Calculated properties

## Cd₂SeTe (space group R3m, rhombohedral)
PBE+D3(BJ) results
computed band gap E_g: 0.25 eV

## Ga₄TeSeS₂ (space group P3m1, trigonal)
PBE+D3(BJ) results
lowest zone-center optical phonon frequency (negative if imaginary): 19.67 cm^-1

## CoAl₃ (space group Pm-3m, cubic), ε_[111] = -1.2%, uniaxial
SevenNet-l3i5 (machine-learned potential) results
remark: without LO-TO splitting
highest phonon wavenumber at q = 0 (without LO–TO splitting): 425 cm^-1

## TiTaNbC₃ (space group I4mm, tetragonal)
DFT-LDA results
E_f: -0.80 eV atom⁻¹

## TaSi₃C₄ (space group P3m1, trigonal)
GFN1-xTB (tight binding) results
mean density of states in a window of roughly ±0.2 eV centred on E_F: 0.457 states/eV per atom
Hill shear modulus: 77.06 GPa
Young's modulus (Voigt–Reuss–Hill average): 202.1 GPa
elastic tensor component C11: 305.4 GPa
elastic tensor component C12: 128.2 GPa
elastic tensor component C13: 93.51 GPa

## YScTa₂O₈ (space group C2, monoclinic)
MACE-MPA-0 (machine-learned potential) results
compression modulus: 156 GPa

## AlTaO4 (space group C2/m), -0.75% biaxial strain in the (001) plane
DFT (PBE) results
unit cell dimension a: 12.17 Å
unit cell dimension b: 3.783 Å
unit cell dimension c: 6.540 Å
density ρ: 6.290 g/cm³
mean nearest-neighbor separation: 1.873 Å
distance from oxygen to the closest atom in its first coordination shell: 1.822 Å
observed: AlTaO4 (C2/m): a = 12.135, b = 3.776, c = 6.449 Å (database entry for the structure in Z. Anorg. Allg. Chem. 596, on the paper's own axes); unstrained AlTaO4 (alumotantite, Pbcn): density = 7.47 g/cm³

## GeWO5 (space group I4mm), at 3 GPa
DFT (PBEsol) results
computed minimum direct band gap: 2.322 eV

## CrZrCN (space group R3m), -0.5% biaxial strain in the (0001) plane
DFT-LDA results
remark: not the ground state
magnetic moment per atom: 0.50 μB per atom

## Ca₂TiNbO₆ (space group P4/mmm, tetragonal)
SevenNet-l3i5 (machine-learned potential) results
volume: 12.6 Å^3/atom

## 3R-MoTe₂ (space group R3m, rhombohedral)
r2SCAN+rVV10 results
volume: 25.8 Å^3/atom
observed: MoTe2 (P63/mmc): volume = 24.96 Å³/atom (diffraction)

## TaCrN₂ (space group P4/mmm, tetragonal)
hybrid DFT (HSE06) results
maximum atom-resolved spin moment: 3.164 μ_B